DFT results

CuIrTi<sub>2</sub>Zr<sub>2</sub> (space group P4/mmm) / HSE06 / energy of formation -0.45 eV/atom
LaAlSe2 (space group Cm), at 6 GPa / HSE06 / median energy of the optical transitions 3.752 eV
C<sub>10</sub>H<sub>6</sub>N<sub>2</sub>O<sub>4</sub> (space group P-1) / HSE06+D3(BJ) / volume 10.5 Å³/atom; vs lab value: volume 10.78 Å³/atom (diffraction)
VTaSe<sub>4</sub> (space group P2/m) / LDA / density of states within about 0.2 eV of the Fermi level 0.577 states/eV per atom / spin polarisation near the Fermi level 12.70 % / largest spin moment on one atom 0.870 μB
CoCsBr<sub>3</sub> (space group Pm-3m) / PET-OMat-S (machine-learned potential) (remark: not the ground state) / energy of formation -0.96 eV/atom
Au<sub>3</sub>Ta (space group Pmmn) / HSE06 / energy of formation 0.00 eV/atom
Cs2TaSBr5 (space group I4mm) / evGW@r²SCAN / theoretical band gap 4.93 eV
In<sub>6</sub>Sr<sub>2</sub>Si (space group P-3m1) / MACE-MPA-0 (machine-learned potential) / bulk modulus 35 GPa